Calculated properties

With HSE, we obtain for Ba2V3O9 (P21) (+2.25% uniaxial strain along [001], other dimensions held) a net moment of 0.07 μB/atom.
With GW (G0W0@PBEsol), we obtain for AgHS (Aem2) (biaxially strained by +1.5% in the (100) plane, cell otherwise fixed) a calculated smallest direct gap of 3.727 eV.
With rVV10, we obtain for ordered VI<sub>0.25</sub>Br<sub>1.75</sub> (P3m1) (remark: not the ground state) a Poisson's ratio (Hill average) of 0.277.
With GGA-PBEsol, we obtain for SnPb<sub>6</sub>Te<sub>7</sub> (R-3m) an elastic constant C33 of 65.60 GPa, an elastic constant C44 of 46.21 GPa, a Poisson's ratio (Hill average) of 0.244, a longitudinal speed of sound in a polycrystal of 3.190 km/s, a transverse speed of sound in a polycrystal of 1.856 km/s and an elastic Debye temperature of 190.9 K.
With DFT-LDA, we obtain for OsBeSi (I4mm) a mean electron mass of 0.51 m_e.
Measurements on unstrained BaTiS3 (hexagonal room-temperature phase, P63cm) find a band gap of 0.3 eV (300 K, scanning tunnelling spectroscopy). With HSEsol, we obtain for BaTiS3 (C2/m) (on the lattice of BaHfS3) a calculated smallest direct gap of 0.802 eV.
With HSE, we obtain for Co<sub>2</sub>NbZr<sub>2</sub> (Immm) a volume of 16.6 Å³/atom.
Calculations on ordered Cd<sub>0.25</sub>Hg<sub>0.25</sub>Zn<sub>0.5</sub>Te (P-42m) with evGW0@r2SCAN yield a calculated smallest direct gap of 1.332 eV.
With r²SCAN, we obtain for AlNaI<sub>4</sub> (I-4) (remark: doubtful) a mean electron mass of 0.47 m_e.
Calculations on Bi<sub>2</sub>ZnCaBa (Cmc2<sub>1</sub>) (+1.5% equibiaxial strain in (001)) with r²SCAN yield an energy relative to the unstrained cell of 3.991 meV/atom and a mean in-plane stress, positive in tension of 1.255 GPa.
Calculations on NiGe (Pmmn) (on the lattice of NiSi) with r²SCAN (remark: without LO-TO splitting) yield a top optical phonon of 337 cm-1.
Calculations on In<sub>2</sub>Ir (Fm-3m) with PET-OMAD-S (machine-learned potential) (remark: without LO-TO splitting) yield a top optical phonon of 147 cm-1.